K₂TlInSb₂ [Cm, #8] / LDA / computed band gap 0.00 eV
CdHg3S4 [R3m] / HSE / computed band gap 0.71 eV
Zn₂In₂N₂SO [Pm, #6] / HSE / computed band gap 1.06 eV
Ni₂Pd₄Ge₃ [Amm2, #38] / SG4 / computed band gap 0.00 eV
TiW₆Al [R3̄m, #166] / r2SCAN+SOC / computed band gap 0.00 eV
MgCdZn₄O₆ [P3m1, #156] / SCAN / computed band gap 0.67 eV
NaNbWO6 [P-421m], +1% biaxial strain in the (001) plane / GW (G0W0 from HSE06) / computed band gap 4.34 eV
Cu₂ZnHfS₄ [P4̄2m, #111] / HSE / computed band gap 2.14 eV
CaPtAl₂ [Cmcm, #63] / HSEsol / computed band gap 0.00 eV
ordered Si₀.₅Ge₀.₅ [Pnnm, #58], on the lattice of SiSn / r2SCANh / computed band gap 0.24 eV; vs experiment: Si0.5Ge0.5 (alloy, amorphous): optical gap = 1.45 eV (film, hydrogenated a-Si,Ge:H, about 50 at.% Ge, glow discharge, Tauc plot)
Sr₂CaGa₂As₄ [C2/m, #12] / HSE / computed band gap 0.40 eV
Ni₂CuIn₄ [R3̄m, #166] / GGA-PBEsol / computed band gap 0.00 eV
ordered Sn₀.₅Si₁.₅GeC [Cm, #8], at 3 GPa / r²SCAN / computed band gap 0.00 eV
CdGa₄P₄S [R3m, #160], +1.5% biaxial strain in the (10-10) plane, other dimensions held / HSE / computed band gap 2.13 eV
ordered TiBr₂.₅Cl₀.₅ [Amm2, #38] / HSE06+D3 / computed band gap 1.65 eV
ZrNiGe [P4/nmm, #129] / r²SCAN / computed band gap 0.00 eV
alpha-BaCu₂Se₂, +3% biaxial strain in the (001) plane / M06-HF / computed band gap 7.05 eV; vs experiment: BaCu2Se2 (Pnma): optical gap = 1.8 eV (roughly, at room temperature, by optical transmission and diffuse reflectance, on a polycrystal)
YCuO₃ [R3̄c, #167], +1.6% biaxial strain in the (0001) plane / HSE / computed band gap 0.00 eV
Y₅AgSe₈ [I4̄, #82], +2.25% shear strain between [001] and [100] / HSE12s / computed band gap 2.34 eV
NaAlSiO₄ [C2, #5] / HSE / computed band gap 5.89 eV
Cs₃InF₄ [R3m, #160] / PBE0 / computed band gap 4.81 eV
UBi₂O₆ [P3̄m1, #164], +1.5% biaxial strain in the (0001) plane, other dimensions held / r²SCAN / computed band gap 1.70 eV
BaZrF6 [Fm-3m], -2.25% biaxial strain in the (110) plane / HSE / computed band gap 9.15 eV
ordered Hf₀.₅Ti₀.₅Rh₃In₂ [Amm2, #38] / GGA-PBEsol / computed band gap 0.00 eV
zirconium monosulfide (ZrS) [P4/nmm, #129], -1% uniaxial strain along [100] / HSE / computed band gap 0.00 eV; vs experiment: unstrained ZrS (NaCl type, Fm-3m): band gap = 0 eV (a metal, no gap)
PbSn₄HgSe₆ [P2/m, #10], +3% biaxial strain in the (010) plane, other dimensions held / HSE / computed band gap 0.00 eV
C3H7PO2 [P-1], at 3 GPa / AK13 / computed band gap 4.43 eV
Zr₃Ta₅Si₈ [Pm, #6] / SCAN / computed band gap 0.00 eV
MgZnSe2 [Pmc21] / LDA / computed band gap 1.62 eV
stannite Cu₂CdSnTe₄, +2% uniaxial strain along [110] / GGA-PBEsol / computed band gap 0.00 eV
CdZn3O4 [R-3m], -1% biaxial strain in the (0001) plane / PBEsol+D3 / computed band gap 0.40 eV; vs experiment: CdZn3O4 (alloy, P63mc): band gap = 2.46 eV (film, near-band-edge luminescence)
InAl₅P₂As₄ [P3m1, #156], at 1.5 GPa / GGA-PBEsol / computed band gap 0.55 eV